First-principles data

GGA-PBEsol run on Sc₂In₂P₃F₃ (C2, No. 5), uniaxial ε_[010] = +3%, ε⊥ = 0 finished: electron effective mass = 0.24 m0
BEEF-vdW run on RhAsS (Pmn2₁, No. 31) finished: atomic volume = 17.4 A^3/atom
GGA-PBEsol run on CrNi₃Al₂ (Cmmm, No. 65), with the lattice vectors of CrRu₃Al₂ finished: net magnetization = 0.59 μ_B/atom
SevenNet-0 (machine-learned potential) run on InGa₄Al₂P₇ (R3m, No. 160) finished: atomic volume = 21.6 A^3/atom
HSE06 run on Cs₄CuAuAs₂ (C2/m, No. 12) finished: calculated Eg = 1.60 eV
HSE06 run on Co3Pt5 (Pmm2), on the lattice of Co3Ni5 finished: calculated Eg = 0.00 eV
HSE06+D3(BJ) run on N (Pa3̄, No. 205) finished: calculated Eg = 9.39 eV; vs measured: N2 (Pa-3): optical gap = 8.5 eV (film, 6 K, VUV absorption)
GGA-PBEsol run on Cu₂Co₈In₅Ga (I4/mmm, No. 139) finished: DOS within ~0.4 eV of EF = 0.983 states/eV per atom, degree of spin polarisation around EF = -31.94 %, maximum local spin moment = 0.855 μB
r2SCAN-L run on LiGe₂ (R3̄m, No. 166) finished: DOS within ~0.2 eV of EF = 0.347 states/eV per atom, mean magnitude of the group velocity on the Fermi surface = 6.802 10⁵ m/s
HSE06 run on Cu4ZnCdGe2S2Se6 (Cm), at 4.5 GPa finished: cell length a = 10.84 Å, b-axis lattice constant = 7.819 Å, unit cell dimension c = 7.775 Å, theoretical density = 5.620 g/cm³, average nearest-neighbor distance ⟨dNN⟩ = 2.303 Å, shortest center-to-vertex distance in the Zn coordination polyhedron = 2.362 Å
PET-MAD-S 1.6 (machine-learned potential) run on Cd2Zr3O8 (C2/m), +1.5% biaxial strain in the (010) plane, other dimensions held finished: total energy per atom referenced to zero strain = 5.119 meV atom⁻¹, mean in-plane stress (negative in compression) = 3.794 GPa
HSE06+D3(BJ) run on C₈H₈N₂O₂ (C2/c, No. 15), at 3 GPa (remark: doubtful) finished: hole effective mass (harmonic mean over directions) = 2.616 m0